Computed values

Compound; Space group; Case; experimental value; Functional; Remark; Computed band gap [eV]
monoclinic Hf4S5Se3; No. 8; external pressure of 4 GPa; -; HSE; doubtful: the step to a band edge, which was taken from another method's bands, may not hold here; 0.88
Cs2AuF4; I4/mmm; +1.2% biaxial strain in the (001) plane; -; LDA; -; 0.00
hexagonal WMoS2Te2; No. 187; (0001) in-plane biaxial strain of +4.5%; -; PBE+D3(BJ); -; 0.00
trigonal InGaAlN3; No. 156; (0001) in-plane biaxial strain of +0.75%; -; HSE06@PBE; -; 1.61
trigonal MgZnO2; No. 156; -; Mg0.5Zn0.5O (alloy): band gap = 4.5 eV (film); PBE0@PBE; -; 4.34
Pt3SSe5; -; free-standing 2D crystal; -; HSE; -; 2.07
LiCuB2C2; Imm2; +0.8% uniaxial strain along [001]; -; GGA-PBEsol; -; 0.00
willemite-II Si3N4; I-43d; +3% biaxial strain in the (001) plane; unstrained Si3N4 (amorphous): band gap = 5.0 eV (stoichiometric); HSE06@PBE; -; 5.23
monoclinic ZrTiO4; No. 13; +2% biaxial (010) strain at constant perpendicular cell length; unstrained ZrTiO4 (alloy, Pbcn): band gap = 3.65 eV (diffuse reflectance at room temperature); HSE; -; 4.32
trigonal Ga2CO; No. 156; -; -; LAK; -; 0.00
AgO; P42/mmc; -; AgO (P21/c): band gap = 1.0 eV (lower end of a quoted experimental range); HSE06+D3(BJ); -; 0.00
tetragonal LaCuOSe; No. 129; (001) in-plane biaxial strain of +3%; unstrained LaCuOSe (P4/nmm): band gap = 2.8 eV (powder, diffuse reflectance absorption edge); revPBE; -; 1.66
monoclinic HfPtSe4; No. 12; -; -; PBE+D3(BJ); -; 0.00
ScIn3Ga2As6; Cm; -; -; GGA-PBEsol; -; 0.18
monoclinic Ta2WMo3C6; No. 8; +4.5% uniaxial strain parallel to [001]; -; GGA-PBEsol; -; 0.00
tetragonal Pb2BiVO6; No. 123; external pressure of 12 GPa; -; rev-vdW-DF2; not the ground state; 0.00